First-principles data

Task: estimate the r2SCAN+SOC result for a neutral C monovacancy (VC) (next to 2 Nb, 2 Ta and 2 Ti) in C₄NbTaTi₂ (Pmmm) (32-atom cell, chemical potentials of the pure elements) (remark: doubtful: it includes the strain energy of another functional's geometry).
Answer: formation energy E_f 0.90 eV

Task: estimate the r2SCAN+rVV10+SOC result for BiPbRu (Fdd2).
Answer: mean atomic volume 24.0 Å^3/atom

Task: estimate the GGA-PBEsol result for spinel Cr₂CuSe₄.
Answer: mean atomic volume 19.1 Å^3/atom
Experimentally, it has a volume of 19.72 Å³/atom (293 K, diffraction).

Task: estimate the HISS+SOC result for the (1 0 0) surface of AgBaBi (P4/nmm) (12.4 Å thick film).
Answer: calculated energy band gap 0.31 eV

Q: What does HSE give for a neutral O monovacancy (VO) (site 8 of 8) in Cd₂InO₈Sc₃ (Cm) (28 atoms per supercell)?
A: The calculated maximum gap around the Fermi energy is 2.772 eV and the calculated energy gap between occupied and unoccupied states is 2.772 eV.

Task: estimate the HSE result for MgAgAs-type AuErSn.
Answer: D(E) averaged from about 0.4 eV below to about 0.4 eV above E_F 0.058 states/eV per atom, spin polarization P close to the Fermi level -1.73 % and maximum local spin moment 3.019 μB

Q: What does MGGAC give for a (0001)-oriented slab of Sc₃Zr (with a thickness of about 8 Å)?
A: The D(E) averaged from about 0.2 eV below to about 0.2 eV above E_F is 1.508 states/eV per atom.

Task: estimate the r²SCAN result for a neutral H monovacancy (VH) (site 1 of 2) in Cl₄H₂O₂Rb₂Se (Cmc2₁) (44-atom cell, chemical potentials of the pure elements).
Answer: formation energy E_f 2.99 eV